{"compound": "YScGaN₃", "space_group": "P3m1", "system": "Ge_N defect (next to 3 Ga and 3 Sc), 1 of 12 replaced", "method": "DFT-PBE", "lattice constant a [Å]": 3.389, "lattice constant c [Å]": 7.925, "mean distance from the doped site to its 6 nearest neighbours [Å]": 2.564, "change in volume per atom [%]": 9.616}
{"compound": "Pb3ZrTi2O9", "space_group": "Pmm2", "system": "N substituting for O (site 1 of 6), 11.1% N", "method": "DFT-PBE", "lattice constant a [Å]": 4.014, "lattice constant b [Å]": 11.84, "lattice constant c [Å]": 4.513, "mean distance from the doped site to its 2 nearest neighbours [Å]": 2.091, "change in volume per atom [%]": -0.384}
{"compound": "Ge2PbC3", "space_group": "P3m1", "method": "DFT-PBEsol", "lattice constant a [Å]": 2.977, "lattice constant c [Å]": 11.11}
{"compound": "rock-salt ZnO", "space_group": "Fm-3m", "measured": "a = 4.28 Å (rock salt, high-pressure allotrope), density 6.91 g/cm³ (rock salt)", "method": "DFT-PBE", "lattice constant a [Å]": 4.338, "density [g/cm³]": 6.620, "mean distance to the nearest neighbour [Å]": 2.169, "shortest distance between two atoms [Å]": 2.169}
{"compound": "SnSTe", "system": "sheet", "method": "DFT-PBEsol", "lattice constant a [Å]": 3.813, "mean distance to the nearest neighbour [Å]": 2.713, "height between the outermost atoms [Å]": 3.310, "mean distance from Te to its 3 nearest neighbours [Å]": 2.904}
{"compound": "MgZn₂O₃", "space_group": "P3m1", "method": "DFT-PBE", "lattice constant a [Å]": 3.291, "lattice constant c [Å]": 15.71}
{"compound": "ZnTe", "space_group": "F-43m", "measured": "a = 6.082 Å (zincblende, 298 K), density 5.636 g/cm³ (zincblende)", "method": "DFT-PBEsol", "lattice constant a [Å]": 6.068, "density [g/cm³]": 5.736, "mean distance to the nearest neighbour [Å]": 2.628, "mean distance from Te to its 4 nearest neighbours [Å]": 2.628}
{"compound": "Ta₂Si", "space_group": "I4/mcm", "system": "As_Si defect, doped with 25% arsenic", "method": "DFT-r2SCAN", "lattice constant a [Å]": 6.155, "lattice constant c [Å]": 5.122, "mean distance from the doped site to its 10 nearest neighbours [Å]": 2.641, "change in volume per atom [%]": 0.997}
{"compound": "Ge2SSe", "space_group": "P21/m", "method": "rVV10", "lattice constant a [Å]": 4.501, "lattice constant b [Å]": 3.829, "lattice constant c [Å]": 10.96}
{"compound": "HgZn₃S₄", "space_group": "Pm", "system": "Al_Zn defect (site 1 of 3), 8.33% aluminum, +2% biaxial epitaxial strain on (010), i.e. {11-20} referred to the hexagonal parent cell", "method": "DFT-PBEsol", "lattice constant a [Å]": 6.490, "lattice constant b [Å]": 3.811, "lattice constant c [Å]": 6.861, "mean distance from the doped site to its 4 nearest neighbours [Å]": 2.316, "change in volume per atom [%]": 0.690}
{"compound": "BiSbTe3", "space_group": "R3m", "system": "In substituting for Bi, 1 in 7", "method": "rVV10", "lattice constant a [Å]": 4.424, "lattice constant c [Å]": 31.09, "mean distance from the doped site to its 6 nearest neighbours [Å]": 3.115, "change in volume per atom [%]": -0.879}
{"compound": "InGa₂Al₃Te₆", "system": "Cd_Ga defect in a sheet, 1 of 6 replaced", "method": "DFT-PBE", "lattice constant a [Å]": 7.271, "height between the outermost atoms [Å]": 5.179, "mean distance from the doped site to its 4 nearest neighbours [Å]": 2.787, "change in area per atom [%]": 1.501}
{"compound": "SrCu₂O₂", "space_group": "I4₁/amd", "measured": "a = 5.48, c = 9.82 Å, density 5.54 g/cm³ (single crystal, X-ray density, X-ray diffraction)", "method": "DFT-r2SCAN", "lattice constant a [Å]": 5.458, "lattice constant c [Å]": 9.843, "density [g/cm³]": 5.590, "mean distance to the nearest neighbour [Å]": 1.964, "mean distance from Sr to its 6 nearest neighbours [Å]": 2.638}
{"compound": "Nb₂Mo₂S₅Se₃", "space_group": "P3m1", "method": "PBE+D3(BJ)", "lattice constant a [Å]": 3.263, "lattice constant c [Å]": 24.51}
{"compound": "CaBe2Ge2", "space_group": "P4/nmm", "measured": "a = 4.02, c = 9.92 Å (CaBe2Ge2 type, X-ray diffraction)", "method": "DFT-PBEsol", "lattice constant a [Å]": 3.997, "lattice constant c [Å]": 9.805}
{"compound": "TiNbO4", "space_group": "Pmma", "system": "Zr substituting for Ti, 1 in 4", "method": "DFT-r2SCAN", "lattice constant a [Å]": 3.918, "lattice constant b [Å]": 6.225, "lattice constant c [Å]": 9.205, "mean distance from the doped site to its 5 nearest neighbours [Å]": 2.028, "change in volume per atom [%]": 3.041}